First-principles data

| compound | space group | case | lab value | theory | result |
|---|---|---|---|---|---|
| cubic Ge (germanium) | #220 | - | - | DFT-PBE | E<sub>form</sub> 0.2 eV atom⁻¹ |
| orthorhombic BaRhO<sub>3</sub> (barium rhodate) | #63 | - | - | DFT-r2SCAN | ρ 7.18 g/cc; energy above the lowest-energy combination of other phases 117 meV per atom; E<sub>coh</sub> 4.95 eV atom⁻¹; density of states at the Fermi energy 0.22 per eV per atom |
| orthorhombic Fe<sub>7</sub>O<sub>8</sub> (iron oxide) | #71 | - | - | r2SCAN+U | E<sub>form</sub> -1.5 eV atom⁻¹ |
| tetragonal Mn<sub>2</sub>Ni<sub>4</sub>AlGe (manganese nickel aluminum germanide) | #123 | - | - | DFT-r2SCAN | mean atomic volume 12 Å^3/atom |
| orthorhombic iodine | #64 | - | band gap 1.3 eV | DFT-HSE06 | calculated band-gap energy 1.7 eV |
| orthorhombic Na<sub>2</sub>S (sodium sulfide) | #62 | compare: structure | - | PBEsol against the same structure | PBEsol energy above the lower-energy polymorph reported for this attempt 29 meV per atom |
| trigonal LiNiAlO<sub>3</sub> (lithium nickel aluminum oxide) | #151 | - | - | r2SCAN+U | highest magnetic moment on any atom 1.66 μB; J<sub>s</sub> 0.00 T; lowest energy among non-FM spin configurations, referenced to FM -47 meV per magnetic atom |
| GdMoB3 | P21/m | - | - | DFT-PBE | E<sub>form</sub> -0.6 eV atom⁻¹ |
| orthorhombic Cl1 F2 V1 | #62 | - | - | DFT-r2SCAN | highest magnetic moment on any atom 1.50 μB; J<sub>s</sub> 0.00 T; lowest energy among non-FM spin configurations, referenced to FM -42.6 meV per magnetic atom |
| monoclinic Fe1 O8 S2 Tl1 | #12 | - | - | a test of r2SCAN+U's magnetic order (no splitting calculated) | average altermagnetic splitting ⟨ΔE⟩ from HSE06 0.000 eV |
| TiAlSi2 | I4/mmm | - | - | DFT-PBE | net magnetization 0.0 μ_B/atom |
| rhombohedral NaLaSe<sub>2</sub> (sodium lanthanum selenide) | #166 | - | - | HSEsol | mean atomic volume 28 Å^3/atom |
| Rb2KVF6 | P21/c | - | - | r2SCAN+U | E<sub>form</sub> -3.2 eV atom⁻¹ |
| hexagonal La-Pd-Be compound LaPd<sub>2</sub>Be<sub>3</sub> | #191 | - | - | DFT-r2SCAN | ρ 6.84 g/cc; E<sub>coh</sub> 4.30 eV atom⁻¹; density of states at the Fermi energy 0.643 per eV per atom |
| CrAsO3 | Pnma | - | - | r2SCAN+U | net magnetization 0.0 μ_B/atom |
| AgAlS2 | P3m1 | - | AgAlS2 (chalcopyrite, I-42d): density 3.94 g/cm³ | DFT-PBE | ρ 4.42 g/cc; energy above the lowest-energy combination of other phases 68 meV per atom; E<sub>coh</sub> 3.72 eV atom⁻¹ |
| monoclinic Sr<sub>2</sub>NiIrO<sub>6</sub> (strontium nickel iridium oxide) | #12 | - | - | r2SCAN+U | highest magnetic moment on any atom 1.69 μB; J<sub>s</sub> 0.00 T; lowest energy among non-FM spin configurations, referenced to FM -12 meV per magnetic atom |
| orthorhombic Ca-La-Ru compound Ca<sub>7</sub>LaRu | #63 | - | - | DFT-r2SCAN | net magnetization 0.1 μ_B/atom |
| tetragonal LiAg<sub>2</sub>VO<sub>4</sub> (lithium silver vanadium oxide) | #82 | ion: Ag, by: vacancy | - | the learned potential PET-MAD (on structures that it relaxed and DFT didn't) | activation energy for Ag vacancy hopping (machine-learned force field) 0.27 eV; E<sub>m</sub>(V_Ag) for 3D percolation (MLIP) 0.27 eV |
| rhombohedral NiAl<sub>2</sub>O<sub>4</sub> (nickel aluminate) | #160 | - | - | r2SCAN+U | highest magnetic moment on any atom 1.65 μB; J<sub>s</sub> 0.00 T; lowest energy among non-FM spin configurations, referenced to FM -14 meV per magnetic atom |
| trigonal Hf<sub>2</sub>ZrS<sub>6</sub> (hafnium zirconium sulfide) | #162 | - | - | DFT-PBE | mean atomic volume 26 Å^3/atom |
| orthorhombic K<sub>2</sub>MnO<sub>2</sub> (potassium manganese oxide) | #72 | - | - | DFT-r2SCAN | lowest energy among non-FM spin configurations, referenced to FM -145 meV per magnetic atom |
| monoclinic F3 O2 Rb7 | #12 | no spin | - | r2SCAN+rVV10 | calculated band-gap energy 1.0 eV |
| hexagonal BaPb<sub>2</sub>Cl<sub>6</sub> (barium lead chloride) | #189 | - | - | G0W0 with spin-orbit coupling | calculated band-gap energy 4.5 eV |
| monoclinic LiBaVO<sub>4</sub> (lithium barium vanadium oxide) | #9 | - | - | r2SCAN+rVV10 | calculated band-gap energy 4.4 eV |
| monoclinic K<sub>3</sub>V<sub>7</sub>O<sub>16</sub> (potassium vanadium oxide) | #8 | - | - | r2SCAN+U | net magnetization 0.2 μ_B/atom |
| BiInO3 | Pna21 | - | - | DFT-HSE06 | calculated E<sub>g</sub>^dir 4.31 eV |
| orthorhombic TiV<sub>2</sub>H<sub>6</sub> (titanium vanadium hydride) | #71 | - | - | DFT-r2SCAN | G-modulus 58 GPa; Young's modulus E 151 GPa |
| triclinic Ti<sub>7</sub>F<sub>27</sub> (titanium fluoride) | #1 | - | - | r2SCAN+U | mean atomic volume 18 Å^3/atom |
| tetragonal PbPdF<sub>4</sub> (lead palladium fluoride) | #140 | - | - | DFT-HSE06 | net magnetization 0.0 μ_B/atom |
| tetragonal NaAlTe<sub>2</sub> (sodium aluminum telluride) | #122 | - | - | DFT-HSE06 | calculated E<sub>g</sub>^dir 3.09 eV |
| cubic HgCo<sub>2</sub>O<sub>4</sub> (mercury cobalt oxide) | #227 | - | - | DFT-r2SCAN | bulk modulus B 205 GPa |